Calculated properties

1. tetragonal NbO4V (P-4m2): RPA@r²SCAN formation energy per atom -2.5 eV/atom
2. hexagonal GeLaNi (P6_3/mmc): r²SCAN formation energy per atom -0.8 eV/atom
3. rhombohedral COS (R3m): HSE06+D3 a-axis length 6.357 Å, lattice parameter c 5.886 Å, volumetric mass density 1.453 g/cm³, ⟨dNN⟩ 1.290 Å, minimum first-shell coordination distance d_min of O 1.162 Å, distance from oxygen to the furthest atom in its first coordination sphere 1.162 Å; vs observed: a = 6.21, c = 5.87 Å (F0_2, below 135 K)
4. RbCuF6 (R-3): r²SCAN0 calculated minimum direct band gap 3.778 eV
5. monoclinic AsCaCd (C2/m): HSE06 formation energy per atom -0.8 eV/atom
6. Ti3MoAl2 (P4/mmm), at 6 GPa: HSE06 calculated band gap 0.0 eV
7. tetragonal Cr2MnV5 (I4/mmm): SevenNet-l3i5 (machine-learned potential) formation energy per atom -0.2 eV/atom
8. orthorhombic Co2NiPt (Amm2), biaxial ε∥ = -4.5%, (100) plane: PBEsol+DMFT largest paramagnetic-state d-shell local moment at long times 0.917 μB, largest instantaneous d-shell moment m_inst 1.647 μB, mass enhancement m*/m 2.119
9. trigonal Ir2Pt (P-3m1): PET-OMat-S (machine-learned potential) Voigt–Reuss–Hill shear modulus 135.1 GPa, Young's modulus E in the Hill approximation 352.1 GPa, second-order elastic constant C11 498.4 GPa, second-order elastic constant C12 217.8 GPa, second-order elastic constant C13 184.6 GPa, second-order elastic constant C33 508.7 GPa
10. hexagonal Mn3Nb2Rh (P6_3/mmc): r²SCAN formation energy per atom 0.0 eV/atom
11. YIn2AlAs4 (I4/mmm): PET-MAD-S 1.6 (machine-learned potential) second-order elastic constant C44 22.37 GPa, Poisson's ratio (Voigt–Reuss–Hill average) 0.314, longitudinal sound velocity vl (polycrystalline) 4.462 km s⁻¹, transverse elastic wave velocity in the polycrystal 2.324 km s⁻¹, elastic Debye temperature θD 273.7 K
12. tetragonal GaIn4Ti5 (P4/mmm), [110] axis strained uniaxially by -3%: PET-OMat-S (machine-learned potential) strain energy per atom 4.416 meV per atom, uniaxial stress (tension positive) -2.499 GPa
13. L12 NbRu3, +2.4% strain along [110], no Poisson relaxation: r²SCAN density of states within about 0.2 eV of the Fermi energy 1.114 states/eV per atom, average band velocity magnitude at EF 4.797 10⁵ m/s, uniaxial stress (tension positive) 10.59 GPa
14. TaRe2S2Se4 (P3m1): r²SCAN+rVV10 calculated band gap 0.0 eV
15. CrAu2 (I4/mmm), -1.2% uniaxial strain along [001]: LDA atomic volume 16 Å³ per atom
16. tetragonal PbSn2Te4Zn (P4mm), under 4 GPa pressure: r²SCAN atomic volume 29 Å³ per atom
17. orthorhombic As3B2In2Sb (Fmm2), under 2 GPa pressure: LDA density of states within about 0.2 eV of the Fermi energy 0.056 states/eV per atom
18. CdBi2S4 (R-3m), -1.5% uniaxial strain along [1-100]: rev-vdW-DF2 harmonic average of the effective mass of holes over crystal directions 0.905 m_e, strain energy per atom 1.292 meV per atom, uniaxial stress (tension positive) -1.073 GPa
19. triclinic C18H4F4N4S4 (P-1): HSE06+D3 a-axis length 4.080 Å, b-axis lattice constant 6.652 Å, lattice parameter c 16.27 Å, volumetric mass density 1.869 g/cm³, ⟨dNN⟩ 1.318 Å, minimum first-shell coordination distance d_min of H 1.081 Å; vs observed: a = 3.855, b = 6.64, c = 16.61 Å (single crystal, single-crystal X-ray diffraction, on the paper's own axes)
20. L12 Ir3Ta: rev-vdW-DF2 (remark: doubtful: it includes the strain energy of another functional's geometry) formation energy per atom -0.7 eV/atom
21. tetragonal AlIrRhZn (P4_2/mmc): RPA@r²SCAN total-energy difference E − E(ordered F-43m) 26.51 meV per atom
22. orthorhombic AuBiPb (Fddd): WC (remark: doubtful: it includes the strain energy of another functional's geometry) energy difference ΔE with respect to the P3m1 phase -31.21 meV per atom
23. tetragonal Ag3Ni (P4/mmm): PET-OMat-S (machine-learned potential) Voigt–Reuss–Hill shear modulus 27.01 GPa, Young's modulus E in the Hill approximation 74.64 GPa, second-order elastic constant C11 146.2 GPa, second-order elastic constant C12 67.22 GPa, second-order elastic constant C13 101.8 GPa, second-order elastic constant C33 113.6 GPa
24. hexagonal Ga2La (P6/mmm), biaxial ε∥ = -3.6%, (11-20) plane: PET-MAD-S 1.6 (machine-learned potential) atomic volume 22 Å³ per atom; vs observed: unstrained Ga2La (P6/mmm): volume = 23.71 Å³/atom (diffraction)
25. orthorhombic GeO4Zr (Cmmm): HSE06@PBE calculated band gap 3.2 eV
26. triclinic In3S4Sb2Sc3 (P-1): r²SCAN calculated band gap 0.0 eV
27. tetragonal BCIn2Ir2Rh4 (I4/mmm): PBEsol minimum optical phonon frequency ω_min at the Γ point (imaginary modes negative) 28.03 1/cm
28. tetragonal AuCuGe2La (I-4m2): HSE06 density of states within about 0.2 eV of the Fermi energy 0.197 states/eV per atom, Voigt–Reuss–Hill shear modulus 54.85 GPa, Young's modulus E in the Hill approximation 139.0 GPa, second-order elastic constant C11 169.9 GPa, second-order elastic constant C12 49.47 GPa, second-order elastic constant C13 72.52 GPa
29. PuPt3 (Pm-3m): HSE06 (remark: doubtful) atomic volume 17 Å³ per atom; vs observed: volume = 17.29 Å³/atom (diffraction)
30. ScAuGa (C2/m): PET-OMAD-S (machine-learned potential) Voigt–Reuss–Hill shear modulus 38.57 GPa, Young's modulus E in the Hill approximation 102.9 GPa, energy difference ΔE with respect to the P-6m2 phase 29.47 meV per atom, Poisson's ratio (Voigt–Reuss–Hill average) 0.334, longitudinal sound velocity vl (polycrystalline) 4.009 km s⁻¹, transverse elastic wave velocity in the polycrystal 2.000 km s⁻¹
31. monoclinic Ir4Mn (C2/m), under 8 GPa pressure: PBEsol magnetic moment per atom 0.0 Bohr magnetons per atom
32. UFeGa (P-62m), +2.4% uniaxial strain along [0001], other dimensions held: r²SCAN (remark: doubtful) magnetic moment per atom 0.2 Bohr magnetons per atom